Simulation summary

formula & symmetry & method & shear modulus μ [GPa] & Young's modulus (Y) [GPa] & experimental value \\
\hline
rhombohedral BaLaS2 & R-3m & r2SCAN & 35 & 88 & - \\
wolframite NiWO4 & - & r2SCAN+U & 74.6 & 196 & - \\
tetragonal ScMnCo & P4mm & r2SCAN & 58 & 144 & - \\
Li2Ni2(SO4)3 & C2/c & r2SCAN+U & 38 & 98 & - \\
tetragonal BaCo2Si2 & I4/mmm & r2SCAN & 53 & 130 & - \\
orthorhombic BaLaGaTaN3 & Cmcm & r2SCAN & 51 & 130 & - \\
orthorhombic NaGeB3O7 & Pna21 & r2SCAN & 20 & 40 & - \\
Pb2U3O11 & Cm & r2SCAN & 34 & 89 & - \\
rhombohedral Dy2O3 & R-3c & r2SCAN & 67 & 177 & Dy2O3 (Ia-3): Young's modulus = 169.1 GPa (polycrystal, sonic resonance); Dy2O3 (Mn2O3 type, Ia-3): shear modulus = 64.4 GPa (polycrystal, 298 K, resonance) \\
CaZr(PO4)2 & I-4m2 & r2SCAN & 75 & 194 & - \\
monoclinic Ni4Ge3As & Pm & PBEsol & 58 & 153 & - \\
monoclinic Sc5Ta2N8 & C2/m & r2SCAN & 154 & 370 & - \\